First-principles data

AlGaPSb (#25) by LDA -> arithmetic mean of the Voigt and Reuss shear moduli 38.83 GPa, Hill-averaged Young's modulus 98.51 GPa, VRH Poisson's ratio 0.269, empirical-model Hv 5.863 GPa, aggregate compressional wave velocity V_P 5.309 km/s
Sr2CaGa3Sn3H3 (R3) by PBEsol -> harmonic mean of the directional hole effective masses 0.074 m₀, arithmetic mean of the Voigt and Reuss shear moduli 33.47 GPa, Hill-averaged Young's modulus 80.44 GPa, elastic tensor component C11 117.4 GPa, elastic tensor component C12 31.93 GPa
AlSi (#65) by rev-vdW-DF2 -> calculated band gap E_g 0.00 eV
MoReS4, two-dimensional structure, biaxial in-plane strain ε = +3% by r2SCAN -> N(E) within ~0.2 eV of E_F 0.714 states/eV per atom, energy difference ΔE with respect to the unstrained lattice 16.50 meV/atom, mean normal membrane stress (tension positive) 2.496 N/m
ordered Sn0.25Si0.25Ge0.5 (#42), (001)-plane biaxial strain: +3% by PBE -> N(E) within ~0.2 eV of E_F 0.087 states/eV per atom
ordered Sn0.25Si0.75O2 (#65) by PBEsol -> CBM effective mass 0.35 m₀
Sr2BiTaO6 (P4/mmm) by SevenNet-0 (machine-learned potential) -> minimum optical phonon frequency ω_min at the Γ point (imaginary modes negative) -222.1 cm^-1
cubic SrSnO3 (Pm-3m) by PBEsol+D3(BJ) -> calculated band gap E_g 1.53 eV [lab value: SrSnO3 (orthorhombic perovskite, Pnma): band gap = 4.27 eV (indirect)]
InSn3 (#225), [111] axis strained by +1.6%, remaining dimensions unchanged by PBEsol -> N(E) within ~0.2 eV of E_F 0.583 states/eV per atom, energy difference ΔE with respect to the unstrained lattice 1.275 meV/atom, uniaxial stress σ (positive in tension) 0.829 GPa
FeCr2S4 (Fd-3m), +1.2% uniaxial strain along [110] by PBEsol -> N(E) within ~0.4 eV of E_F 0.519 states/eV per atom, DOS spin polarization near E_F 78.57 %, largest on-site spin moment 2.682 μ_B, energy difference ΔE with respect to the unstrained lattice 0.752 meV/atom, uniaxial stress σ (positive in tension) 1.219 GPa [lab value: FeCr2S4 (Fd-3m): ordered moment = 3.69 μB (for Fe, at 4 K, by neutron diffraction, on a powder)]
KLaTe2 (#166), [1-100] axis strained by -3%, remaining dimensions unchanged by PBE0@PBE -> calculated lowest direct bandgap 3.316 eV
C5GeSi5Sn (#6) by PBEsol -> minimum first-shell distance around Ge 2.211 Å, distance from Ge to its farthest first-shell neighbor 2.474 Å
AlAsGa2InP3 (#46) by PET-OMat-S (machine-learned potential) -> E_f -0.38 eV per atom
Na2TaNbO6 (P4/mmm), -4.5% uniaxial strain along [100] by PBEsol (remark: doubtful) -> CBM effective mass 0.38 m₀
yttrium sesquioxide (Y2O3) (#11) by PBE -> atomic volume 13.9 Å³ per atom [lab value: Y2O3 (Ia-3): volume = 14.89 Å³/atom (diffraction)]
N2NbRu2 (#160) by r2SCAN (remark: doubtful: the cell's symmetry or starting geometry may have kept it from a lower structure) -> N(E) within ~0.2 eV of E_F 0.594 states/eV per atom
SSeTa (#187), fixed ReSSe cell by PBE+D3(BJ) -> mean nearest-neighbour distance 2.498 Å, mean Ta-site bond distance (CN = 6) 2.498 Å
SnSi7 (Pm), -0.75% biaxial strain in the (100) plane by PBE (remark: without LO-TO splitting) -> maximum zone-center phonon frequency (no LO-TO splitting) 493 cm^-1
As3GaIn5Sb3 (#8) by PET-MAD-S 1.6 (machine-learned potential) -> arithmetic mean of the Voigt and Reuss shear moduli 24.49 GPa, Hill-averaged Young's modulus 62.99 GPa
tungsten(IV) telluride (WTe2) (#31) by LDA -> N(E) within ~0.4 eV of E_F 0.280 states/eV per atom
InVTe4 (P-6m2) by LDA (remark: doubtful) -> N(E) within ~0.2 eV of E_F 0.853 states/eV per atom
SnGeSi2O8 (P1), -0.5% biaxial strain in the (001) plane by HSE06@PBE -> calculated lowest direct bandgap 4.893 eV
AlInGa4As6 (Cm), +2.4% biaxial strain in the (001) plane by PBE -> energy difference ΔE with respect to the unstrained lattice 11.52 meV/atom, mean in-plane stress (negative in compression) 2.853 GPa
In2PAs (P-4m2), +2.25% biaxial strain in the (001) plane by r2SCAN -> minimum optical phonon frequency ω_min at the Γ point (imaginary modes negative) 65.97 cm^-1